First-principles data

r²SCAN predicts that neutral V_N in C1 Hf1 N1 W1 (P3m1) (36-atom supercell, elemental reference states) has an energy of formation of 3.85 eV.
PBEsol predicts that the (11-20) surface of TaVN2 (P-6m2) (5.7 Å film) has a mean nearest-neighbour distance of 1.992 Å, a film thickness (nucleus to nucleus) of 4.219 Å and a closest atom–atom distance of 1.906 Å.
r²SCAN predicts that Ta_W in B4 Th1 W1 (Cmmm) (substituted fraction x = 1/4) has a substitution energy E_sub of -0.80 eV.
PBEsol predicts that TiSiO4 (P21) has a formation energy per atom of -2.93 eV/atom.
PBEsol predicts that the (001) face of Co3 Fe2 (C2/m) (t_film = 7.9 Å) has an E_vac − EF of 4.38 eV.
PBEsol gives the (100) face of As1 Cu2 (P4/nmm) (t_film = 9.4 Å) a mean nearest-neighbour distance of 2.415 Å, a film thickness (nucleus to nucleus) of 7.772 Å and a closest atom–atom distance of 2.370 Å.
LDA predicts that the (110) face of Hf1 Ti2 (C2/m) (t_film = 11.5 Å) has a mean nearest-neighbour distance of 2.752 Å, a film thickness (nucleus to nucleus) of 10.45 Å and a closest atom–atom distance of 2.648 Å.
PBE0@PBE gives the (100) face of Ir1 S1 Sb1 (Pmn2₁) (t_film = 3.8 Å) an EA of 4.22 eV.
PBEsol gives the (11-20) face of Al4 Ni1 Ru1 (R-3m) (t_film = 8.1 Å) a specific surface energy of 1.58 J/m².
r²SCAN predicts that the (100) face of Hf3 N4 Nb1 (C2/m) (t_film = 15.5 Å) (remark: doubtful: it includes the strain energy of another functional's geometry) has a specific surface energy of 2.79 J/m².
PBEsol gives orthorhombic NiGe (Pnma) a volume per atom of 13.1 Å³ per atom. Experiment gives NiGe (Pnma) a volume of 13.40 Å³/atom (diffraction).
PBEsol predicts that neutral Ge_C (site 3 of 3) in C5 Ge1 Si6 (Pmm2) (48-atom supercell, elemental reference states) has an energy of formation of 2.98 eV.
PBE predicts that the (010) face of Fe1 Mn1 P2 (Pmn2₁) (t_film = 15.5 Å) has a net spin moment of 0.43 Bohr magnetons per atom.
PBE+D3(BJ) gives the (11-20) face of Ga1 In1 O4 Zn1 (R3m) (t_film = 8.3 Å) a theoretical direct band gap of 1.579 eV. In the lab, bulk Ga1 In1 O4 Zn1 (R-3m) shows a band gap of 3.5 eV (single crystal).
r²SCAN gives S substituting for Sb in InGaAsSb (R3m) (1 in 7) a DOS within ~0.4 eV of EF of 0.109 states/eV per atom.
PBEsol gives Na1 O2 (Pnnm) a DOS within ~0.2 eV of EF of 1.107 states/eV per atom.
PBEsol+D3(BJ) predicts that neutral V_As (site 2 of 7) in As7 Ga5 In2 (P1) (28-atom supercell, elemental reference states) (remark: doubtful: it includes the strain energy of another functional's geometry) has an energy of formation of 3.20 eV.
PET-MAD-S 1.6 (machine-learned potential) gives Al2 B4 N1 P5 (Cm) a volume per atom of 12.8 Å³ per atom.
PBE gives the (010) surface of Nb2AsP (Imm2) (5.1 Å film) an E_vac − EF of 4.46 eV.
PET-OMat-S (machine-learned potential) gives the (100) face of Cd1 Cu2 S4 Ti1 (I-42m) (t_film = 5.4 Å) a specific surface energy of 0.60 J/m².
LDA gives neutral Hᵢ in As4 Au3 Pt1 Sr4 (P6₃/mmc) (calculated in a cell of 24 atoms) a DOS within ~0.4 eV of EF of 0.213 states/eV per atom.
PBE gives the (0001) surface of Fe3Ni2 (R-3m) (8.2 Å film) a net spin moment of 2.00 Bohr magnetons per atom.
rev-vdW-DF2 predicts that the (11-20) surface of AlVC2 (P3m1) (8.5 Å film) has an EA of 4.34 eV.
PW91 gives neutral Si_Co (site 2 of 2) in Co2 Si2 Ti1 V1 (Pmn2₁) (24-atom supercell, elemental reference states) (remark: doubtful: it includes the strain energy of another functional's geometry) an energy of formation of 0.81 eV.